At the PET-MAD-S 1.6 (machine-learned potential) level, fluorite CdF2 (Fm-3m) shows an energy relative to the P6222 structure of -356.8 meV/atom.

According to PET-OMAD-S (machine-learned potential), Ag3CuCl2Br2 (R-3m) has a lowest optical phonon at the zone centre (negative if imaginary) of 25.70 cm⁻¹.

At the MACE-MPA-0 (machine-learned potential) level, Si3GeSn2 (Imm2) ((001) in-plane biaxial strain of +1%) shows a volume of 25.4 Å³/atom.

According to mBJ, the cadmium magnesium zinc telluride Cd4Mg3ZnTe8 (I-4m2) (pressurized to 1 GPa) has a theoretical band gap of 2.38 eV.

According to DFT (r2SCAN), natrite (Na2CO3) ((010) in-plane biaxial strain of -1%) has a longest distance from Na to its first shell of neighbours of 3.190 Å and a strain normal to the (010) plane of 0.547 %.

According to GFN1-xTB (tight binding), 24R-SiC (pressurized to 4 GPa) has a theoretical smallest direct gap of 2.822 eV. Measurements on SiC (3C, F-43m) at ambient pressure find a smallest direct gap of 6.0 eV (298 K).

At the r2SCAN+rVV10 level, the chromium tungsten nitride CrWN2 (P-6m2) ((0001)-plane biaxial strain: -1.5%, cell clamped out of plane) shows a density of states within about 0.2 eV of the Fermi level of 0.645 states/eV per atom, a mean Fermi velocity of 2.347 10⁵ m/s, a spin polarisation near the Fermi level of 80.98 % and a largest spin moment on one atom of 1.600 μB.

According to PET-MAD-S 1.6 (machine-learned potential), δ2-MoN (remark: doubtful: it includes the strain energy of another functional's geometry) has a formation energy of -0.51 eV/atom. In experiments on MoN (phase not stated), the formation enthalpy is -17 kcal/mol.

At the MACE-MPA-0 (machine-learned potential) level, the sodium lanthanum tin oxide NaLaSn2O6 (Pmm2) shows a lowest optical phonon at the zone centre (negative if imaginary) of 59.33 cm⁻¹.

According to DFT (LDA), Zr3Si3N8 (R-3m) (at the lattice parameters of Zr3Ge3N8) has a theoretical smallest direct gap of 1.438 eV.

At the CHGNet 0.3.0 (machine-learned potential) level, AgBiCrMoO8 (I-4) (-3% biaxial strain in the (110) plane) shows an energy relative to the unstrained cell of 6.652 meV/atom and a mean in-plane stress, positive in tension of -2.619 GPa.

At the rSCAN level, the nickel telluride Ni3Te2 (P2_1/m) shows a theoretical band gap of 0.00 eV.

According to DFT (PBEsol), AlCu2GaO4 (P-3m1) has a mean electron effective mass of 0.54 m_e.

At the PET-MAD-S 1.6 (machine-learned potential) level, TiNbCuAl5 (P4/mmm) (+2% biaxial strain in the (001) plane, other dimensions held) shows an energy relative to the unstrained cell of 10.73 meV/atom and a mean in-plane stress, positive in tension of 5.360 GPa.

According to PET-OMAD-S (machine-learned potential), Hg3Zn2Se2Te3 (R3m) has an elastic constant C44 of 13.83 GPa.

According to HSE06@PBE, an ultrathin sheet of BiSbS3 (+2.4% in-plane biaxial strain) has a theoretical smallest direct gap of 1.687 eV.

According to PBE+D3(BJ), chalcopyrite ZnGeAs2 (uniaxially strained by +1% along [001]) has a volume of 22.6 Å³/atom. Experimentally, unstrained ZnGeAs2 (I-42d) has a volume of 22.40 Å³/atom (diffraction).

According to DFT (PBE), Ta4WTi2C7 (Cm) has a volume of 10.8 Å³/atom.

According to DFT (PBEsol), the Fe-Co compound Fe5Co3 (Im-3m) ((111) in-plane biaxial strain of +1.5%) has a lattice constant a of 5.645 Å, a density of 8.425 g/cm³, a mean distance to the nearest neighbour of 2.406 Å, a shortest distance from Fe to its first shell of neighbours of 2.406 Å, a longest distance from Fe to its first shell of neighbours of 2.457 Å and a strain normal to the (111) plane of -0.855 %.

At the DFT (PBE) level, CaZrO2I2 (P4mm) (remark: doubtful) shows a hole mass (harmonic mean over directions) of 0.694 m_e.

At the DFT (PBEsol) level, the titanium vanadium silicide Ti3VSi4 (Pmmm) shows a density of states within about 0.2 eV of the Fermi level of 0.650 states/eV per atom.

At the DFT (PBEsol) level, CsGaOSe (Pmm2) shows a density of states within about 0.2 eV of the Fermi level of 0.223 states/eV per atom and a mean Fermi velocity of 3.422 10⁵ m/s.

According to HSE06@PBE, the gallium aluminum indium oxide GaAl2InO6 (R3) (shear strain of +1.5% between the [1-100] and [0001] directions) has a theoretical smallest direct gap of 5.114 eV.

At the PBE0@PBE level, Ge4SSe2Te (Pm) ((001) in-plane biaxial strain of +2%) shows a theoretical band gap of 1.86 eV.